We ran r²SCAN on an ultrathin sheet of SnSSe (remark: doubtful) and found that its ionization energy is 6.41 eV.
We ran HSE06@PBE on Cs<sub>4</sub>SeS<sub>4</sub> [P-43m] (+3% equibiaxial strain in (111)) and found that its computed smallest direct gap is 2.027 eV.
We ran rev-vdW-DF2 on InBNSb [Pmm2] and found that its energy of formation is 0.24 eV/atom.
When HgZnTe<sub>2</sub> [R3m] is calculated with Stillinger-Weber (force field), the volume is 30.9 Å³/atom.
When an ultrathin sheet of HfSSe (uniaxial strain of +0.8% parallel to the shortest primitive vector) is calculated with LDA (remark: without LO-TO splitting), the top optical phonon is 312 cm-1.
We ran PBEsol on Ag<sub>3</sub>In<sub>4</sub>Bi [Pm] and found that its mean distance from the Bi site to its 5 nearest neighbours is 3.045 Å.
We ran PBEsol on NaAgClBr [R3m] and found that its lowest optical phonon at the zone centre (negative if imaginary) is 73.34 cm⁻¹ and its mean electronic relative permittivity is 3.874.
When Bi<sub>2</sub>FeAlO<sub>6</sub> [Pmm2] (-1% equibiaxial strain in (001)) is calculated with r2SCAN+rVV10 (remark: not the ground state), the largest spin moment on one atom is 4.050 μB.
When Mg<sub>3</sub>Bi<sub>2</sub> [Pn-3m] is calculated with SevenNet-0 (machine-learned potential), the energy of formation is -0.11 eV/atom. Measurements on Mg3Bi2 (P-3m1) find a formation enthalpy of -36.5 kcal/mol.
When Ga6P5As [C222] is calculated with PBE0@PBE, the computed band gap is 2.79 eV.
When CaS [Fm-3m] (fixed SrS cell) is calculated with HSE06@PBE, the computed band gap is 3.91 eV. In experiments on unstrained CaS (Fm-3m), the band gap is 4.43 eV (roughly, an indirect gap between Γ and X, at an unstated temperature).
We ran PBE+D2 on wurtzite GaP and found that its computed band gap is 1.41 eV. When GaP (wurtzite, P63mc) is measured, the band gap is 2.13 eV (nanostructure, 4 K).
When Ni<sub>2</sub>TlGaO<sub>5</sub> [Cmcm] is calculated with r²SCAN, the net moment is 0.00 μB/atom.
When Hf3Ge2 [P4/mbm] (+1.2% uniaxial strain along [110]) is calculated with PBE, the density of states within about 0.2 eV of the Fermi level is 0.693 states/eV per atom.
When Cs<sub>2</sub>MoNaF<sub>6</sub> [Fm-3m] is calculated with PBE, the Poisson's ratio (Hill average) is 0.288, the longitudinal speed of sound in a polycrystal is 3.501 km/s, the transverse speed of sound in a polycrystal is 1.911 km/s and the elastic Debye temperature is 241.2 K.
When sinoite (Si<sub>2</sub>N<sub>2</sub>O) (+0.5% strain applied along the [001] axis) is calculated with HSE06@PBE, the computed smallest direct gap is 6.362 eV.
When zincblende InP [F-43m] ((001) plane strained biaxially by +1%, remaining dimensions unchanged) is calculated with PBEsol+D3(BJ), the lowest optical phonon at the zone centre (negative if imaginary) is 302.3 cm⁻¹.
When Li<sub>2</sub>PbIn [Cmcm] is calculated with PBE, the density of states within about 0.4 eV of the Fermi level is 0.364 states/eV per atom and the energy relative to the P4/mmm order with 67% unlike pairs is 2.863 meV/atom.
When HfTiSe4 [C2/m] (-0.75% biaxial strain in the (001) plane) is calculated with PBE+D3(BJ), the density of states within about 0.2 eV of the Fermi level is 0.210 states/eV per atom, the energy relative to the unstrained cell is 0.716 meV/atom and the mean in-plane stress, positive in tension is -0.591 GPa.
When MgZnO<sub>2</sub> [P-3m1] (+2.4% strain along [11-20], no Poisson relaxation) is calculated with PBEsol, the mean electron mass is 0.29 m_e.
When GaB<sub>3</sub>N<sub>2</sub>P<sub>2</sub> [P-6m2] is calculated with LDA, the volume is 13.2 Å³/atom.
We ran r²SCAN on TiTaMoAl<sub>9</sub> [Fmm2] and found that its density of states within about 0.4 eV of the Fermi level is 0.223 states/eV per atom.
When Sc<sub>2</sub>Ge<sub>2</sub>Te<sub>5</sub> [P-3m1] is calculated with LDA (VWN), the computed band gap is 0.63 eV.
When KZnP [P6<sub>3</sub>/mmc] (+2% equibiaxial strain in (0001)) is calculated with r²SCAN, the computed smallest direct gap is 1.347 eV.
We ran PBEsol on TiNbCoAl<sub>3</sub> [Amm2] and found that its density is 5.315 g/cm³, its mean distance to the nearest neighbour is 2.652 Å, its lattice constant a is 3.933 Å, its lattice constant b is 3.800 Å, its lattice constant c is 11.74 Å and its mean distance from the Nb site to its 12 nearest neighbours is 2.781 Å.
We ran PBEsol on Cr3CuN [Pm-3m] and found that its computed band gap is 0.00 eV.
We ran PBE on B2 CsCl (+0.75% equibiaxial strain in (111)) and found that its lowest optical phonon at the zone centre (negative if imaginary) is 70.25 cm⁻¹ and its mean electronic relative permittivity is 2.738. As measured, unstrained CsCl (Pm-3m) has an electronic permittivity of 2.62 (square of refractive index).
We ran PBE+D3(BJ) on AgH<sub>4</sub>SbO<sub>4</sub> [P2/m] (fixed AgH<sub>4</sub>AsO<sub>4</sub> cell) and found that its hole mass (harmonic mean over directions) is 1.387 m_e.
We ran EAM (force field) on Fe<sub>2</sub>CoNi [R3m] and found that its shear modulus (Hill average) is 45.17 GPa, its Young's modulus (Hill average) is 122.3 GPa, its elastic constant C11 is 250.1 GPa, its elastic constant C12 is 103.0 GPa, its elastic constant C13 is 69.85 GPa and its elastic constant C33 is 270.2 GPa.
We ran PBEsol on rocksalt AgI (+0.8% equibiaxial strain in (001)) and found that its density is 7.211 g/cm³, its mean distance to the nearest neighbour is 2.971 Å, its shortest distance from I to its first shell of neighbours is 2.971 Å, its longest distance from I to its first shell of neighbours is 3.016 Å and its strain normal to the (001) plane is -0.711 %. As measured, unstrained AgI (iodyrite, hexagonal, P63mc) has a density of 5.69 g/cm³ (specific gravity).
We ran r²SCAN on CsCl-type LiAg [Pm-3m] (remark: doubtful) and found that its mean Fermi velocity is 9.479 10⁵ m/s.
We ran r²SCAN on tetragonal BiOBr [P4/nmm] (+0.8% equibiaxial strain in (001)) and found that its mean electron mass is 0.38 m_e.